Q: What does DFT (r2SCAN) give for Sr6La3Ga2GeV6O27 (P-31m)?
A: The bulk elastic modulus is 194 GPa.

Q: What does DFT (r2SCAN) give for TaNiGa (P63/mmc)?
A: The bulk elastic modulus is 200 GPa.

Q: What does r2SCAN+rVV10 give for RaPo (Fm-3m)?
A: The net magnetization is 0.0 μB per atom.

Q: What does LAK give for K4BeP14 (P1)?
A: The density is 1.94 g/cm^3 and the decomposition energy (negative if stable) is 49 meV atom⁻¹.

Q: What does DFT (r2SCAN) give for the (010) surface of Cu2GeSe3 (Pnma)?
A: The surface energy per unit area is 0.2 J/m2.

Q: What does hybrid DFT (HSE06) give for delafossite CuCoO2 (remark: with a line 95% as strong at 735 cm⁻¹)?
A: The position of the strongest Raman peak above 50 cm⁻¹ (HSE06) is 528 cm-1.

Task: estimate the hybrid DFT (HSE06) result for hexagonal GaTe.
Answer: computed energy gap 0.9 eV
In experiments on GaTe (P63/mmc), the smallest direct gap is 1.45 eV (film, optical transmission).

Task: estimate the DFT (r2SCAN) result for cubic WC.
Answer: formation energy per atom 0.3 eV per atom
In experiments on WC (P-6m2), the formation enthalpy is -41 kJ/mol (298 K).